In the lab, Lu2CaO4 (Pnma) shows a volume of 13.29 Å³/atom (diffraction). When cubic Lu$_2$CaO$_4$ in Fd-3m is calculated with r2SCANh, the atomic volume is 14.9 A^3/atom.
When hexagonal Be$_3$Eu$_3$AsP$_2$ in P-62m is calculated with r2SCAN+rVV10, the atomic volume is 18.2 A^3/atom.
When Li2MnF5 (C2/c) is measured, the volume is 10.62 Å³/atom (diffraction). When Li2MnF5 in C2/c is calculated with DFT (r2SCAN), the atomic volume is 10.5 A^3/atom.
When rhombohedral Ni$_4$Li$_3$F$_{18}$ in R3 is calculated with r2SCAN+U, the atomic volume is 10.4 A^3/atom.
When LiMnGe in P63/mmc is calculated with DFT (r2SCAN), the atomic volume is 15.4 A^3/atom.
As measured, CaCrO4 (I41/amd) has a volume of 13.89 Å³/atom (diffraction). We ran hybrid DFT (HSE06) on CaCrO4 in I41/amd and found that its atomic volume is 13.7 A^3/atom.
When Lu3Ta2O9(OH) in Pc is calculated with r2SCANh, the atomic volume is 11.6 A^3/atom.
We ran hybrid DFT (HSE06) on BaSmFe$_{2}$O$_{5}$ in P4/mmm and found that its atomic volume is 13.0 A^3/atom.
When cubic LuRbCs$_2$Cl$_6$ in Fm-3m is calculated with DFT (r2SCAN), the atomic volume is 36.3 A^3/atom.
We ran r2SCAN+D4 on NH4HPI3 in P-1 and found that its atomic volume is 21.9 A^3/atom.
We ran DFT (r2SCAN) on orthorhombic In$_2$Ca$_3$P$_4$ in Pnnm and found that its atomic volume is 24.0 A^3/atom.
In the lab, NaKSiF6 (Pnma) shows a volume of 13.94 Å³/atom (diffraction). When tetragonal NaKSiF$_6$ in P4$_2$/mmc is calculated with DFT (r2SCAN), the atomic volume is 13.9 A^3/atom.
When Fe2BaS3 (Cmcm) is measured, the volume is 21.70 Å³/atom (diffraction). When orthorhombic Fe$_2$BaS$_3$ in Amm2 is calculated with DFT (r2SCAN), the atomic volume is 22.5 A^3/atom.
We ran DFT (PBE) on ruthenarsenite (RuAs) and found that its atomic volume is 15.5 A^3/atom.
When tetragonal WTiK$_2$O$_6$ in P4mm is calculated with hybrid DFT (HSE06), the atomic volume is 14.6 A^3/atom.
When FeSi-type RuSi in P2$_1$3 is calculated with r2SCAN+rVV10, the atomic volume is 12.9 A^3/atom.